Calculated properties

Task: estimate the r2SCAN+rVV10 result for BaP3 (space group C2/m).
Answer: volume 24.6 Å³/atom

Experimentally, PdMgF6 (R-3) has a volume of 12.06 Å³/atom (diffraction).
Q: What does r2SCAN give for PdMgF6 (space group R-3)?
A: The volume is 12.0 Å³/atom.

Task: estimate the r2SCAN+rVV10 result for SnLaTe3 (space group P4/nmm).
Answer: volume 32.0 Å³/atom

Measurements on SnS (Pnma) find a volume of 24.19 Å³/atom (diffraction).
Task: estimate the r2SCAN result for alpha-SnS (space group Pnma).
Answer: volume 25.5 Å³/atom

Q: What does r2SCAN give for AlZrPd2 (space group R-3m)?
A: The volume is 16.9 Å³/atom.

Q: What does r2SCAN give for Ge8H (space group R-3m) (nonmagnetic calculation)?
A: The volume is 22.0 Å³/atom.

Q: What does r2SCAN+rVV10 give for BeCaF4 (space group I41/amd)?
A: The volume is 11.8 Å³/atom.

Task: estimate the r2SCAN+rVV10 result for Li5TeI3 (space group P-3m1).
Answer: volume 28.7 Å³/atom